DFT results

Ta3NbC4 (C2/m) / PET-OMAD-S (machine-learned potential) / volume 11.0 Å³ per atom
Y3NiAlS7 (P6_3), spin-unpolarized / PBE / volume 20.2 Å³ per atom
GdHgPb (P6_3/mmc) / PET-OMat-S (machine-learned potential) / volume 27.4 Å³ per atom
Ga2In2AsSb3 (Pm), -1% isotropic strain within the (100) plane / PBEsol / volume 29.5 Å³ per atom
WMoO6 (P2_1/m), +3% isotropic strain within the (001) plane / rev-vdW-DF2 / volume 13.0 Å³ per atom
AuCu2Sn (P-6m2) / SevenNet-l3i5 (machine-learned potential) / volume 18.2 Å³ per atom
Ni2AgCuAl2 (Amm2), +3.6% isotropic strain within the (001) plane / AM05 / volume 15.7 Å³ per atom
Ge2As2Te5 (P-3m1), at 1.5 GPa / rev-vdW-DF2 / volume 26.8 Å³ per atom
CsSrBr3 (P1), pressurized to 4 GPa / PET-OMat-S (machine-learned potential) / volume 37.2 Å³ per atom
TiIrCo2 (P4/mmm), -0.5% isotropic strain within the (110) plane / MACE-MPA-0 (machine-learned potential) / volume 12.6 Å³ per atom
WTaS4 (P-6m2) / PBE+D3(BJ) / volume 18.1 Å³ per atom
FeNiO2 (P4/mmm) / PBE / volume 9.8 Å³ per atom
Ti2CrMoAl12 (P4/mmm), [100] axis strained uniaxially by +2.25% / PBEsol / volume 15.2 Å³ per atom
beta-NaS (P6_3/mmc), +1% isotropic strain within the (0001) plane / PBEsol / volume 22.1 Å³ per atom; vs experimental value: unstrained NaS (R-3m): volume = 26.23 Å³/atom (diffraction)
GeSi5 (I-4m2), -1.5% isotropic strain within the (110) plane / PBEsol / volume 20.2 Å³ per atom
Hf2Ti3C5 (R-3m), -1% isotropic strain within the (0001) plane / PBE / volume 11.0 Å³ per atom
FeNiTe2 (P-3m1) / PBE / volume 18.5 Å³ per atom
In3Sb (Pmm2), -3.6% isotropic strain within the (100) plane / r²SCAN (remark: doubtful: it relaxed to a cell whose proportions differ from the given one's by over 8%) / volume 26.4 Å³ per atom
ilmenite-type MgGeO3 (R-3), at 1.5 GPa / rigid-ion Morse (force field) / volume 9.8 Å³ per atom; vs experimental value: MgGeO3 (R-3) at ambient pressure: volume = 9.67 Å³/atom (diffraction)
SrEu2Rh8B6 (Fmmm) / PBE+U / volume 14.1 Å³ per atom
ZrSnSSe3 (P3m1), -2.4% isotropic strain within the (0001) plane / rev-vdW-DF2 / volume 24.3 Å³ per atom
Pb3CdTe4 (Imma) / r²SCAN / volume 33.3 Å³ per atom
Ge2Si3 (R-3m) / PBE / volume 21.7 Å³ per atom
LaRh3 (R-3m), pressurized to 12 GPa / SevenNet-0 (machine-learned potential) / volume 17.3 Å³ per atom; vs experimental value: LaRh3 (R-3m) at ambient pressure: volume = 18.06 Å³/atom (diffraction)
ScIn3O6 (P-3m1), [11-20] axis strained uniaxially by -0.8% / PBE / volume 13.6 Å³ per atom
PbFe2SnO6 (R3) / PBE / volume 12.4 Å³ per atom
cubic SrHfO3 / r²SCAN / volume 13.8 Å³ per atom
YSc3O6 (R3) / PBEsol / volume 12.5 Å³ per atom
Ti2AlO4 (Fd-3m), pressurized to 3 GPa / GFN1-xTB (tight binding) / volume 9.2 Å³ per atom
In4Te2SeS (Fmm2), +2% isotropic strain within the (010) plane / PBEsol / volume 28.9 Å³ per atom
TiGeO4 (Cmmm), pressurized to 5 GPa / rigid-ion Morse (force field) / volume 9.7 Å³ per atom
MnPdPtNi (Pmmm) / PBE / volume 13.9 Å³ per atom